First-principles data

1. Cd3Se2Te (space group P3m1, No. 156): HSE06 hybrid DFT calculated widest gap near the Fermi level 0.930 eV, calculated gap between filled and empty levels 0.930 eV
2. BiSb3Se6 (space group Cm, No. 8), Si on the Sb site (site 1 of 3), 1 out of 9: r2SCAN meta-GGA calculated widest gap near the Fermi level 0.234 eV, calculated gap between filled and empty levels 0.000 eV
3. ordered Mg0.4Zn0.6O (space group R-3m, No. 166): r2SCAN meta-GGA calculated widest gap near the Fermi level 2.269 eV, calculated gap between filled and empty levels 2.269 eV; vs lab value: Mg0.4Zn0.6O (alloy, wurtzite, P63mc): optical gap 4.35 eV (film, 298 K, direct-gap plot, excitonic edge, barrier layer, optical transmittance)
4. Sb8Se5S7 (space group Pm): PBE0@PBE calculated widest gap near the Fermi level 2.159 eV, calculated gap between filled and empty levels 2.159 eV
5. ordered AlAs0.5Sb0.5 (space group R3m, No. 160), neutral H interstitial, 28 atoms/cell: DFT (PBEsol) calculated widest gap near the Fermi level 0.556 eV, calculated gap between filled and empty levels 0.000 eV
6. sinoite (disilicon dinitride oxide), Ge on the Si site, 1 out of 12: HSE06@PBE calculated widest gap near the Fermi level 6.088 eV, calculated gap between filled and empty levels 6.088 eV
7. sulvanite-type copper tantalum sulfide (space group P-43m, No. 215), Zn on the Cu site, 8.33% Zn substitution: DFT-LDA calculated widest gap near the Fermi level 1.746 eV, calculated gap between filled and empty levels 0.000 eV; vs lab value: undoped Cu3TaS4 (P-43m): band gap 2.83 eV (powder, optical spectroscopy)
8. ZrSnS2Se2 (space group P3m1, No. 156): PBE+D3(BJ) calculated widest gap near the Fermi level 0.454 eV, calculated gap between filled and empty levels 0.454 eV
9. NiBr2, Te substituting for Br in a sheet, 1 in 24: r2SCAN meta-GGA calculated widest gap near the Fermi level 0.962 eV, calculated gap between filled and empty levels 0.000 eV
10. ScInGa2O6 (space group R3, No. 146): AM05 calculated widest gap near the Fermi level 2.774 eV, calculated gap between filled and empty levels 2.774 eV
11. MgCdZnTe3 (space group P3m1): DFT-LDA calculated widest gap near the Fermi level 0.864 eV, calculated gap between filled and empty levels 0.864 eV
12. H2CoO2 (space group C2/m, No. 12), Ag on the Co site, 1 out of 6: rVV10 (remark: doubtful: the moment doesn't fit the electron count, so bands are partly filled on this k-mesh) calculated widest gap near the Fermi level 0.571 eV, calculated gap between filled and empty levels 0.000 eV
13. Sc2InN3 (space group I4/mmm, No. 139): PBE0 calculated widest gap near the Fermi level 2.337 eV, calculated gap between filled and empty levels 2.337 eV
14. YScSi2O7 (space group C2, No. 5): DFT-LDA calculated widest gap near the Fermi level 4.755 eV, calculated gap between filled and empty levels 4.755 eV
15. ordered MoSe0.5Te1.5 (space group P-3m1, No. 164): HSE06 hybrid DFT calculated widest gap near the Fermi level 0.699 eV, calculated gap between filled and empty levels 0.699 eV
16. SnGe4SiN8 (space group C2/m, No. 12): HSE06 hybrid DFT calculated widest gap near the Fermi level 2.851 eV, calculated gap between filled and empty levels 2.851 eV
17. rutile magnesium difluoride (space group P42/mnm, No. 136), In on the Mg site, 1 out of 8: DFT (PBE) (remark: doubtful: the moment doesn't fit the electron count, so bands are partly filled on this k-mesh) calculated widest gap near the Fermi level 4.247 eV, calculated gap between filled and empty levels 0.000 eV; vs lab value: undoped MgF2 (P42/mnm): band gap 12.2 eV
18. Mo3WS5Se3 (space group P3m1), neutral W-on-Mo antisite (site 3 of 3), 36-atom cell: HSE06 hybrid DFT calculated widest gap near the Fermi level 1.172 eV, calculated gap between filled and empty levels 1.172 eV
19. Ga3Al3P4Sb2 (space group Pmm2, No. 25): AM05 calculated widest gap near the Fermi level 0.789 eV, calculated gap between filled and empty levels 0.789 eV
20. HfZr3O8 (space group Immm): HSE06@PBE calculated widest gap near the Fermi level 5.563 eV, calculated gap between filled and empty levels 5.563 eV
21. ordered Ge0.5Si2.5N4 (space group Pm, No. 6): PBE0 calculated widest gap near the Fermi level 6.435 eV, calculated gap between filled and empty levels 6.435 eV
22. 1T-HfS2 (space group P-3m1), Zr substituting for Hf, 1 in 9: HSE06+D3(BJ) calculated widest gap near the Fermi level 1.605 eV, calculated gap between filled and empty levels 1.605 eV; vs lab value: undoped HfS2 (1T layered, P-3m1): band gap 2.0 eV
23. MgGeN2 (magnesium germanium nitride) (space group R-3m, No. 166), neutral vacancy on the Mg sublattice, 28 atoms/cell: PBE+D3(BJ) calculated widest gap near the Fermi level 2.675 eV, calculated gap between filled and empty levels 0.000 eV; vs lab value: MgGeN2 (Pna21): band gap 4.28 eV (film, optical transmittance)
24. cubic potassium metatantalate, neutral vacancy on the O sublattice, 35 atoms/cell: DFT (PBEsol) (remark: doubtful: the moment doesn't fit the electron count, so bands are partly filled on this k-mesh) calculated widest gap near the Fermi level 2.182 eV, calculated gap between filled and empty levels 0.000 eV; vs lab value: undoped KTaO3 (perovskite, Pm-3m): band gap 3.5 eV (approximate)